DFT results

We ran MS2 on Cs2LiCrH6 (P-3m1) and found that its largest spin moment on one atom is 2.661 μB.

We ran optPBE-vdW on Ca2CrO4 (I4/mmm) (strained +4.5% in shear between [110] and [001]) and found that its net moment is 0.3 μB per atom.

When PtSeO4 (Cmcm) (under 7.5 GPa pressure) is calculated with r²SCAN+rVV10, the hole mass (harmonic mean over directions) is 1.962 m_e.

We ran r²SCAN on CsCoCl3 (P63/mmc) (+0.75% (0001) biaxial strain) and found that its largest spin moment on one atom is 2.620 μB, its energy relative to the unstrained cell is 0.143 meV/atom and its mean in-plane stress, positive in tension is 0.305 GPa. In the lab, unstrained CsCoCl3 (P63/mmc) shows an ordered moment of 3.11 μB (single crystal, for Co, neutron diffraction).

When La2TiGeO7 (Cmc21) (strained +1.5% in shear between [001] and [100]) is calculated with PBEsol (remark: doubtful), the mean electron mass is 2.66 electron masses.

We ran PBEsol on Sn2MgO3 (Pmn21) (+2% biaxial strain in the (001) plane) and found that its hole mass (harmonic mean over directions) is 0.545 m_e, its median energy of the optical transitions is 3.561 eV, its energy relative to the unstrained cell is 2.214 meV/atom and its mean in-plane stress, positive in tension is 1.020 GPa.

When ScAuSn (P-6m2) is calculated with HSEsol, the calculated band gap is 0.0 eV.

When Y3Li4Ge4 (Immm) (cell parameters taken from Y3Cu4Ge4) is calculated with MACE-MPA-0 (machine-learned potential), the shear modulus (Hill average) is 53.73 GPa, the Young's modulus (Hill average) is 132.5 GPa, the Poisson's ratio (Hill average) is 0.233, the longitudinal speed of sound in a polycrystal is 5.595 km/s, the transverse speed of sound in a polycrystal is 3.303 km/s and the elastic Debye temperature is 416.2 K.

When Ti5WCo4 (P4/mmm) (under 10 GPa pressure) is calculated with rSCAN, the calculated band gap is 0.0 eV.

We ran r²SCAN+D3(BJ) on LiH3NI (P21) and found that its hole mass (harmonic mean over directions) is 1.133 m_e.

We ran SevenNet-0 (machine-learned potential) on Ag2ZnCl4 (Fmm2) (remark: doubtful: it relaxed to a cell whose proportions differ from the given one's by over 8%) and found that its energy relative to the I-4 order is -10.78 meV/atom.

When CH4P2Te (P21212) (under 0.5 GPa pressure) is calculated with rVV10, the volume is 16 Å³ per atom.

We ran N12 on Zr2Ta4Mo2Si3Ge (C2) and found that its calculated band gap is 0.0 eV.

When VOF2 (Imm2) (parallel magnetic moments) is calculated with rev-vdW-DF2, the net moment is 0.2 μB per atom.

When CaAuBi (P63/mmc) is calculated with r²SCAN+D3(BJ)-ATM, the calculated band gap is 0.0 eV.

When Al2IrCrO8 (Cmmm) is calculated with HSE06, the largest spin moment on one atom is 2.041 μB.

We ran HSE06 on ZnAl4Sb4S (R3m) (cell parameters taken from ZnAl4As4S) and found that its calculated smallest direct gap is 0.815 eV and its hole mass (harmonic mean over directions) is 0.274 m_e.

We ran r²SCAN+rVV10 on Ba2MnMoO6 (P4/mmm) and found that its density of states within about 0.2 eV of the Fermi level is 0.221 states/eV per atom and its largest spin moment on one atom is 3.655 μB. When Ba2MnMoO6 (cubic rock-salt-ordered double perovskite, Fm-3m) is measured, the ordered moment is 4.04 μB (powder, for Mn, neutron diffraction).

When As2Ga2S3Te3 (R3m) (+0.5% (0001) biaxial strain) is calculated with rev-vdW-DF2 (remark: doubtful: the average over energy may be far from the value at the Fermi level itself, and can even change the other way), the density of states within about 0.2 eV of the Fermi level is 0.181 states/eV per atom.

When As2Te3 (R-3c) is calculated with r²SCAN, the volume is 30 Å³ per atom. In the lab, As2Te3 (C2/m) shows a volume of 28.25 Å³/atom (diffraction).

When Ni2SSe2 (R-3m) is calculated with rev-vdW-DF2, the density of states within about 0.2 eV of the Fermi level is 0.623 states/eV per atom.

We ran r²SCAN on Mg2ZrTiN4 (P2/m) and found that its volume is 11 Å³ per atom.

We ran HSE06+D3 on COSe (R3m) (under 2 GPa pressure) and found that its lattice constant a is 6.022 Å, its lattice constant c is 5.814 Å, its density is 2.919 g/cm³, its mean distance to the nearest neighbour is 1.338 Å, its shortest distance from C to its first shell of neighbours is 1.159 Å and its longest distance from C to its first shell of neighbours is 1.159 Å.

We ran BEEF-vdW on Bi2SbGaS6 (R3m) (under 1.5 GPa pressure) and found that its mean electron mass is 0.29 electron masses.

When C8H8ClNO6 (P-1) is calculated with r²SCAN+D3(BJ), the volume is 10 Å³ per atom. Measurements on it find a volume of 10.37 Å³/atom (223 K, diffraction).

When PbBi2ZrO6 (R3) is calculated with r²SCANh, the calculated band gap is 3.3 eV.

When GaSc2B2P4N (Imm2) (cell parameters taken from GaAl2B2P4N) is calculated with r²SCAN, the density of states within about 0.2 eV of the Fermi level is 0.098 states/eV per atom.

When CaSi2 (P42/mnm) is calculated with mTASK (remark: doubtful: the gap is so narrow that the bands may be crossed or inverted), the calculated smallest direct gap is 0.141 eV.

We ran r²SCAN on Nb10Pb7 (P-31m) (-0.8% (0001) biaxial strain) and found that its strain normal to the (0001) plane is 1.020 %.

When TaPt7 (C2/m) is calculated with r²SCAN, the volume is 16 Å³ per atom.

We ran r²SCAN on MoAl5 (P6322) and found that its volume is 15 Å³ per atom. When MoAl5 (P6322) is measured, the volume is 15.43 Å³/atom (diffraction).

We ran SevenNet-0 (machine-learned potential) on Co9Cu5 (Amm2) (+1.2% (001) biaxial strain) and found that its energy relative to the unstrained cell is 1.913 meV/atom and its mean in-plane stress, positive in tension is 2.219 GPa.